compound  space group  system  theory  remark  result  measured
Ti2S3Se  -  two-dimensional crystal, +2% uniaxial strain along the shortest lattice vector, other dimensions fixed  r²SCAN  -  ionization potential 6.63 eV  -
BaTiNi2Sb2  R3m  +1% uniaxial strain along [0001]  MACE-MPA-0 (machine-learned potential)  -  energy relative to the unstrained structure 0.567 meV per atom; longitudinal stress in uniaxial tension (+) or compression (−) 0.786 GPa  -
Sr2MgReS6  Fm-3m  started as Fm-3m  MACE-MPA-0 (machine-learned potential)  -  formation enthalpy -0.97 eV atom⁻¹  -
Li2HfTeO6  R3, rhombohedral  -  revTPSS  doubtful  hole effective mass (harmonic mean over directions) 2.378 m0  -
CsCl-type HfPt  -  -  LDA  -  average volume per atom 17.4 Å³ per atom  volume = 16.85 Å³/atom (diffraction)
V2Mn2AlB3  P63/mmc, hexagonal  -  GGA-PBE  -  a-axis length 2.975 Å; c-axis lattice parameter 22.27 Å  -
rock-salt CsBr  -  -  PBE+D3  -  CBM effective mass 0.40 m0  -
Cd2Hg6S5Se3  P3m1, trigonal  -  PET-OMat-S (machine-learned potential)  -  bulk elastic modulus 46 GPa  -
CoAg2Ni  Pmm2, orthorhombic  pressure: 12 GPa  SCAN  -  D(E) averaged from about 0.2 eV below to about 0.2 eV above E_F 0.659 states/eV per atom; spin polarization around the Fermi energy -53.66 %; largest local spin magnetic moment μ_spin 2.019 μB  -
Ni8CN  P4/mmm  spins ferromagnetic  GGA-PBE  -  D(E) averaged from about 0.2 eV below to about 0.2 eV above E_F 1.557 states/eV per atom; largest local spin magnetic moment μ_spin 0.663 μB  -
In6AlAs4Sb3  R3m, rhombohedral  -  GGA-PBE  -  formation enthalpy -0.18 eV atom⁻¹  -
WMoS2Se2  P3m1, trigonal  uniaxially strained by -1% along [11-20]  GFN1-xTB (tight binding)  -  hole effective mass (harmonic mean over directions) 0.678 m0; energy relative to the unstrained structure 0.923 meV per atom; longitudinal stress in uniaxial tension (+) or compression (−) -1.657 GPa  -
TaVMoO8  P1, triclinic  P1 site ordering, fraction of unlike pairs = 100%  r2SCAN+rVV10  -  average volume per atom 13.1 Å³ per atom  -
rock-salt HfN  Fm-3m  -  LDA  without LO-TO splitting  top zone-centre optical mode 524 cm-1  -
hcp Tc  -  uniaxially strained by +1.2% along [1-100]  PET-OMAD-S (machine-learned potential)  -  average volume per atom 14.0 Å³ per atom  unstrained Tc (P63/mmc): volume = 14.30 Å³/atom (diffraction)
Cd2GaTaBi4  Pmm2  -  r²SCAN  without LO-TO splitting  top zone-centre optical mode 179 cm-1  -
4H-ZnS  P63mc, hexagonal  -  LDA  -  hole effective mass (harmonic mean over directions) 0.399 m0  ZnS (phase not stated): hole mass = 0.58 m_e
Cd4HgSe5  P3m1, trigonal  at the lattice parameters of Cd4HgS5  GGA-PBE  -  calculated minimum direct band gap 0.500 eV  -
Ge7C  Cm, monoclinic  -  GFN1-xTB (tight binding)  without LO-TO splitting  top zone-centre optical mode 464 cm-1  -
Sn2PbSi  Pmm2  +1.5% biaxial strain in the (001) plane, other dimensions held  MACE-MPA-0 (machine-learned potential)  -  energy relative to the unstrained structure 3.545 meV per atom; average in-plane stress (tensile positive) 1.114 GPa  -
Sn4SSe5Te2  P3m1, trigonal  -  PBE+D3(BJ)  -  D(E) averaged from about 0.4 eV below to about 0.4 eV above E_F 0.280 states/eV per atom  -
Mg2ZrSnO6  Fm-3m, cubic  -  r²SCAN  -  CBM effective mass 0.31 m0  -
BaCd2P2  P-3m1, trigonal  -  RPBE+D3  doubtful: it includes the strain energy of another functional's geometry  formation enthalpy -0.57 eV atom⁻¹  -
RuCo  P3m1, trigonal  uniaxially strained by +1.6% along [0001]  WC  -  D(E) averaged from about 0.2 eV below to about 0.2 eV above E_F 1.035 states/eV per atom; spin polarization around the Fermi energy -10.73 %; largest local spin magnetic moment μ_spin 1.439 μB  -